DFT-r2SCAN predicts that Sr2MgBN3 (P4/mmm) has an average electron effective mass of 0.21 m0.
SevenNet-0 (machine-learned potential) predicts that magnesium zirconate (MgZrO$_{3}$) (P4mm) has an atomic volume of 14.7 Å^3/atom.
rigid-ion Morse (force field) predicts that aluminum titanate (Al$_{2}$TiO$_{5}$) (Pnnm) has an atomic volume of 11.8 Å^3/atom.
BEEF-vdW predicts that CsLuTe$_{2}$ (P6$_{3}$/mmc) (remark: without LO-TO splitting) has a highest phonon wavenumber at q = 0 (without LO–TO splitting) of 145 cm^-1.
DFT-r2SCAN gives GaAlAs$_{2}$ (P3m1) a formation energy per atom of -0.53 eV/atom.
DFT-HSE06 gives Sc$_{4}$AsSb$_{2}$Bi (P2/m) a D(E) averaged from about 0.2 eV below to about 0.2 eV above E$_{F}$ of 0.105 states/eV per atom.
DFT (LDA) gives Y$_{4}$HfAu$_{5}$ (P4/mmm) (remark: doubtful) a D(E) averaged from about 0.2 eV below to about 0.2 eV above E$_{F}$ of 0.812 states/eV per atom.
DFT-PBEsol gives SrLiSb (P63/mmc) an atomic volume of 27.2 Å^3/atom. Experiment gives SrLiSb (Pnma) a volume of 27.29 Å³/atom (diffraction).
DFT-PBEsol gives pyrochlore lanthanum stannate an atomic volume of 13.9 Å^3/atom.
MACE-MPA-0 (machine-learned potential) gives Ba3IrO6 (Fm-3m) an elastic constant C$_{11}$ of 192.0 GPa, an elastic constant C$_{12}$ of 38.17 GPa and an elastic constant C$_{44}$ of -67.55 GPa.
DFT-r2SCAN predicts that CaAl2Te4 (P-42m) has an elastic constant C$_{11}$ of 38.39 GPa, an elastic constant C$_{12}$ of 34.22 GPa, an elastic constant C$_{13}$ of 18.18 GPa, an elastic constant C$_{33}$ of 38.95 GPa and an elastic constant C$_{44}$ of 0.08 GPa.
DFT-r2SCAN gives Zr$_{4}$In$_{2}$AlGa (Cmmm) (biaxially strained by +1% in the (001) plane) a cell parameter a of 6.232 angstrom, a b-axis length of 8.690 angstrom, a lattice parameter c of 12.29 angstrom, a theoretical density of 6.901 g/cm³, a mean nearest-neighbor separation of 3.061 angstrom and a min. Zr–1NN distance of 3.059 angstrom.